crystal & space group & system & lab value & method & result \\
\hline
Zn$_{2}$SnSb$_{2}$I$_{2}$ & P-4m2 & - & - & hybrid DFT (HSE06) & calculated least direct gap 1.23 eV \\
Ti$_{3}$Cu & P4/mmm & - & - & DFT (r2SCAN) & formation energy 0.01 eV/atom \\
CaPb$_{4}$Se$_{5}$ & I4/mmm & - & - & r²SCAN+rVV10 & bulk modulus 54 GPa \\
Cu$_{2}$GaBS$_{4}$ & I-4 & - & - & DFT (r2SCAN) & shear modulus 50 GPa; Young's modulus 129 GPa \\
RbNbO$_{3}$ & P4mm & - & RbNbO3 (Amm2): static permittivity = 76 (powder, 200 K, dielectric measurement) & DFT (r2SCAN) & static dielectric constant 30.2 \\
Ge$_{4}$O$_{3}$S$_{5}$ & P2 & - & - & Meep, on r²SCAN with the gap of HSE06 & wire-grid extinction ratio at 193 nm 35.0 dB; wire-grid transmittance at 193 nm 27 % \\
PbSn2O5 & Pbam & - & - & DFT (r2SCAN) & formation energy -1.66 eV/atom \\
GdAuTi2O6 & Pmc21 & - & - & HSE06, on the structure from r²SCAN & electronic permittivity in HSE06 5.83 \\
Na$_{2}$AgAuS$_{2}$ & C2/m & - & - & r²SCANh, of the electrons alone, at long wavelengths & birefringence 0.399; refractive index 2.257 \\
Tl2TiO3 & Pnma & temperature: 300 & - & Boltzmann equation in r²SCAN+U & mean lattice thermal conductivity in r2SCAN+U at 300 K 1.11 W/(m K); lattice thermal conductivity in its worst direction at 300 K by the Boltzmann equation in r2SCAN+U 0.82 W/(m K); ratio of the best direction's lattice thermal conductivity to the worst's at 300 K by the Boltzmann equation in r2SCAN+U 2.01; mean width of the phonons, as a share of their frequency, at 300 K by the Boltzmann equation in r2SCAN+U 5.51 %; share of the lattice thermal conductivity that is tunnelling between modes at 300 K by the Boltzmann equation in r2SCAN+U 22.05 % \\
K$_{2}$V$_{4}$O$_{10}$(SeO$_{3}$) & P1 & - & - & DFT (r2SCAN) & bulk modulus 22 GPa \\
Pt3Si2 & P21/m & - & - & DFT (r2SCAN) & volume 15.0 Å³/atom \\
Ta$_{2}$S & P6$_{3}$/mmc & - & - & optB86b-vdW & formation energy -0.61 eV/atom \\
TaSe$_{3}$ & P2$_{1}$/m & - & - & DFT (r2SCAN) & transmittance of daylight through a film 10 nm thick 58 %; plasmonic quality −ε1/ε2 at 633 nm 0.00; reflectance at 633 nm 41 %; contrast of the reflectance between polarisations at 633 nm 40 points \\
Ac2O3 & C2/m & - & - & DFT (PBEsol) & calculated band gap 3.23 eV \\
HfSnTe3 & Fddd & temperature: 600, bands: hse06, carriers: holes, doping: 19 & - & r²SCAN's bands fitted to HSE06's (with spin-orbit coupling) & band gap of the bands used, in HSE06 with spin-orbit coupling 1.09 eV \\